Calculated properties

monoclinic ScIn2AsS3 in Cm, No. 8 / r2SCAN meta-GGA (remark: doubtful) / hole effective mass (harmonic mean over directions) 0.480 m0
rhombohedral SnY2S in R-3m, No. 166 / DFT-LDA (remark: without LO-TO splitting) / maximum zone-center phonon frequency (no LO-TO splitting) 331 1/cm
cubic BaSnF6 (barium hexafluorostannate) in Fm-3m, No. 225 / HSE06 hybrid DFT / calculated direct band gap 8.164 eV
trigonal Al2Mg2Se3Te2 in P-3m1, No. 164 / TASK / electron effective mass m* 0.34 m0
Ti4WC4 in I4/m / GFN1-xTB (tight binding) / c44 106.7 GPa / ν_H 0.286 / v_L (polycrystal) 7.518 km s⁻¹ / speed of sound (shear waves, polycrystal) 4.117 km s⁻¹ / Debye temperature from elastic wave velocities 626.1 K
FrAu2CuSe2 in C2/m, -2% uniaxial strain along [010] / HSE06 hybrid DFT / calculated bandgap energy 2.2 eV
hexagonal CuSrAs in P63/mmc, No. 194 / PET-OMAD-S (machine-learned potential) / c44 36.28 GPa / ν_H 0.220 / v_L (polycrystal) 4.451 km s⁻¹ / speed of sound (shear waves, polycrystal) 2.665 km s⁻¹ / Debye temperature from elastic wave velocities 314.8 K
Ag2CdSiS4 in I-42m / r2SCAN meta-GGA (remark: doubtful: two programs disagree under PBEsol) / c-axis phonon thermal conductivity κ_ph at T = 300 K 0.533 W/m-K
monoclinic ScYO4 in Cm, No. 8 / mBEEF / mean atomic volume 12 Å3/atom
hexagonal antiperovskite Ba3NSb / optPBE-vdW / heat of formation -1.0 eV per atom
tetragonal RhRuHf2 in P4/mmm, No. 123 / LDA+SOC / mean density of states in a window of roughly ±0.2 eV centred on E_F 0.689 states/eV per atom / mean magnitude of the group velocity on the Fermi surface 4.029 10⁵ m/s
trigonal Re2WO8 in P-3m1, No. 164 / DFT-LDA / mean density of states in a window of roughly ±0.4 eV centred on E_F 0.340 states/eV per atom
hexagonal gallium(III) sulfide in P61, No. 169 / r2SCAN meta-GGA / min. optical phonon freq. at Γ (imag. as negative) 45.09 1/cm / average high-frequency dielectric constant 5.461 / long-wavelength refractive index n_∞ averaged over polarisation directions 2.337 / signed birefringence (n_ε − n_ω) 0.030; vs measured: Ga2S3 (β, monoclinic, Cc): size of the birefringence 0.0239 (single crystal); Ga2S3 (γ, F-43m): electronic permittivity 5.8 (298 K, infrared reflectivity)
monoclinic Ga3P2Sb in Cm, No. 8 / r2SCAN meta-GGA / min. optical phonon freq. at Γ (imag. as negative) 52.78 1/cm
hcp nickel in P63/mmc, No. 194, [1-100], [11-20] shear strain component = +1.5% / r2SCAN meta-GGA / mean NN distance 2.427 Å / minimum distance from Ni to its nearest neighbors 2.427 Å / distance from nickel to the furthest atom in its first coordination sphere 2.482 Å
cubic SnPb3O in Pm-3m, No. 221 / LAK / mean atomic volume 27 Å3/atom
Ba3Pd3Zn3AlSi2 in Cm / r2SCAN meta-GGA / bulk modulus K 54 GPa
tetragonal Al2RuTiSc2 in I4mm, No. 107 / SevenNet-0 (machine-learned potential) (remark: doubtful: it relaxed to a cell whose proportions differ from the given one's by over 8%) / heat of formation -0.5 eV per atom
ζ′-SnAu5, external pressure of 15 GPa / PET-OMAD-S (machine-learned potential) / min. optical phonon freq. at Γ (imag. as negative) 50.83 1/cm
AlB2-type zirconium diboride, ε_[1-100] = -1.6%, uniaxial / SCAN+rVV10 / calculated bandgap energy 0.0 eV
monoclinic Sc2SeTe in C2/m, No. 12 / DFT (PBEsol) / mean atomic volume 22 Å3/atom
hexagonal CuPtBa2Sb2 in P-6m2, No. 187 / PET-OMAD-S (machine-learned potential) / min. optical phonon freq. at Γ (imag. as negative) 38.84 1/cm
tetragonal Ni3Fe in I4/mmm, No. 139 / r2SCAN meta-GGA / mean atomic volume 11 Å3/atom; vs measured: Ni3Fe (Pm-3m): volume 11.14 Å³/atom (diffraction)
rhombohedral IrNaF6 in R-3, No. 148, ε_[1-100] = +3%, uniaxial / HSE06 hybrid DFT / magnetic moment 0.2 μB/atom